[PBE] hcp Cu in P63/mmc, (0001) facet, 12.3 Å film (remark: doubtful: it includes the strain energy of another functional's geometry): surface energy = 1.28 J/m2; vs experiment: Cu (Fm-3m): mean surface energy = 1.65 J/m² (solid-vapour)
[PBE] trigonal HfSeTe in P3m1: density of states within about 0.4 eV of the Fermi level = 0.202 states/eV per atom
[PBEsol] monoclinic ordered Mg0.25Cd0.25Zn0.5O in Cm: lattice constant a = 12.14 Å, lattice constant b = 3.326 Å, lattice constant c = 5.785 Å, density = 5.343 g/cm³, mean distance to the nearest neighbour = 1.994 Å, β of the conventional cell = 118.1 °
[PET-MAD-S 1.6+D3(BJ) (machine-learned potential)] trigonal AgCuClBr in P3m1, (11-20) facet, 6.0 Å film: surface energy = 0.17 J/m2
[PBEsol] monoclinic Y2SiGeO7 in Cm: bulk modulus = 134 GPa
[r2SCAN+rVV10] SiO2, (0001) film, about 13 Å thick, with Se for the outermost O: electron affinity = 3.89 eV
[PBE] rhombohedral ordered Ge0.5Si2.5N4 in R-3m, neutral V(N) defect (next to 4 Si), 28-atom cell (remark: doubtful: the moment doesn't fit the electron count, so bands are partly filled on this k-mesh): calculated widest gap near the Fermi level = 1.149 eV, calculated gap between filled and empty levels = 0.000 eV
[LDA] trigonal ordered In0.25Ga0.75Te0.5Se0.5 in P3m1: calculated widest gap near the Fermi level = 0.285 eV, calculated gap between filled and empty levels = 0.285 eV
[TPSS] In2AsN in P4/mmm: calculated band gap = 0.00 eV
[PBE] hexagonal PbSiC2 in P63mc, (11-20) facet, 5.1 Å film: ionization energy = 4.47 eV
[SevenNet-l3i5 (machine-learned potential)] inverse spinel MgGa2O4 in Imma, neutral V(Ga) defect (4-fold site), 28-atom cell, from the pure elements: formation energy = 9.02 eV
[PBE] CrSi2-type TaGe2, (0001) facet, 11.2 Å film (remark: doubtful: it includes the strain energy of another functional's geometry): surface energy = 1.69 J/m2
[PET-OMat-S (machine-learned potential)] dhcp Al, (0001) facet, 7.1 Å film: surface energy = 0.74 J/m2; vs experiment: Al (Fm-3m): mean surface energy = 1.14 J/m² (in ultra high vacuum or helium)
[PET-OMat-S (machine-learned potential)] trigonal NbSiC2 in P3m1: elastic constant C44 = 21.02 GPa, Poisson's ratio (Hill average) = 0.358, longitudinal speed of sound in a polycrystal = 7.389 km/s, transverse speed of sound in a polycrystal = 3.477 km/s, elastic Debye temperature = 502.7 K
[LDA] cubic YHg in Pm-3m, neutral V(Y) defect, 32-atom cell, Y-rich (remark: doubtful: it includes the strain energy of another functional's geometry): formation energy = 2.15 eV
[vdW-DF-cx] AlAs: volume = 23.5 Å³/atom; vs experiment: volume = 22.67 Å³/atom (diffraction)
[PBE] L10 NiPd, (110) facet, 9.4 Å film: calculated band gap = 0.00 eV
[r2SCAN] orthorhombic IrNiSi2 in Pmc21, (010) facet, 17.9 Å film (remark: doubtful: it includes the strain energy of another functional's geometry): surface energy = 2.84 J/m2
[r2SCAN+D3(BJ)-ATM] AlN in F-43m, O substituting for N, 1 in 27 (remark: doubtful): net spin moment of the cell = 0.333 μB, largest spin moment on one atom = 0.001 μB
[PBEsol] orthorhombic Ta2W2Mo in Fmm2, (010) facet, 6.8 Å film (remark: doubtful): density of states within about 0.2 eV of the Fermi level = 0.958 states/eV per atom
[SevenNet-0 (machine-learned potential)] Sn3SeTe2 in P-3m1, (10-10) surface, 3.8 Å film: surface energy = 0.28 J/m2
[LDA] orthorhombic ordered TiGa0.5Al0.5 in Pmmm, (110) facet, 4.6 Å film (remark: doubtful: it includes the strain energy of another functional's geometry): surface energy = 1.96 J/m2
[r2SCAN] orthorhombic NiSi in Pmmn, (001) facet, 18.7 Å film: surface energy = 1.99 J/m2
[PBEsol] tetragonal RuFe2Pd in P4/mmm (remark: not the ground state): lowest optical phonon at the zone centre (negative if imaginary) = 126.9 cm⁻¹
[LDA] BP in P63/mmc, sheet, 1 layer: ionization energy = 5.27 eV
[rev-vdW-DF2] ε-GaTe, sheet, 2 layers (remark: doubtful): ionization energy = 5.12 eV; vs experiment: GaTe (C2/m): ionisation energy = 4.95 eV
[rigid-ion Morse (force field)] cubic ordered Ba0.5Ca0.5SnO3 in Fm-3m: bulk modulus = 156 GPa
[GFN1-xTB (tight binding)] GaB5As6 in Pmm2, Zn incorporated on the B sublattice (site 3 of 3), 1 out of 10: calculated widest gap near the Fermi level = 0.221 eV, calculated gap between filled and empty levels = 0.000 eV
[PBEsol] tetragonal CoNi3Al4 in P4/mmm, Au(Co) defect, 1 in 4: lattice constant a = 2.874 Å, lattice constant c = 11.54 Å, mean distance from the doped site to its 8 nearest neighbours = 2.587 Å, change in volume per atom = 2.604 %
[HSE06@PBE] trigonal ordered AlIn0.5Ga0.5O3 in P-3m1, (10-10) facet, 8.2 Å film: electron affinity = 3.82 eV
[PBEsol] orthorhombic FePtNi2 in Cmmm, neutral V(Pt) defect, 32-atom cell: mean outward shift of the defect site's first shell of neighbours = -0.063 Å, largest shift of a host atom = 0.096 Å
[r2SCAN] tetragonal B2PN in P-4m2, neutral P(N) defect, 32-atom cell: mean outward shift of the defect site's first shell of neighbours = 0.250 Å, largest shift of a host atom = 0.254 Å